DFT results

We ran r2SCAN on ZrGe4SiN8 (No. 160) (remark: without LO-TO splitting) and found that its highest zone-center phonon frequency is 889 cm⁻¹.

In experiments on In2O3 (cubic bixbyite, Ia-3), the band gap is 2.7 eV (single crystal, photoemission). We ran r2SCAN on In2O3 (No. 194) and found that its calculated smallest direct gap is 1.657 eV.

We ran PBEsol on MoTi2Nb (No. 225) and found that its volume is 16.0 Å³ per atom.

We ran PBEsol+D3 on Sn2F3I (No. 63) (remark: doubtful: it includes the strain energy of another functional's geometry) and found that its formation energy is -1.92 eV per atom.

We ran MACE-MPA-0 (machine-learned potential) on Sn2CdMgO6 (No. 146) and found that its formation energy is -1.89 eV per atom.

When Cs2NaTa3O9 (P-3m1) is calculated with MACE-MPA-0+D3(BJ) (machine-learned potential), the bulk modulus is 179 GPa.

We ran OFR2 on AlScY2O6 (No. 12) and found that its volume is 11.2 Å³ per atom.

We ran HISS on PdIrBa2O6 (No. 225) (in the Ba2IrNiO6 lattice) and found that its largest spin moment on one atom is 1.611 μB.

We ran r2SCAN on AuRu2Y3 (No. 123) and found that its formation energy is -0.58 eV per atom.

When Ge (P43212) is calculated with r2SCAN, the calculated band gap is 0.71 eV.

We ran LDA on CuMo2 (No. 139) (in the Mo2Al lattice) and found that its calculated band gap is 0.00 eV.

We ran r2SCAN on NbFe5 (F-43m) (at 6 GPa) and found that its net magnetic moment is 1.89 μB per atom.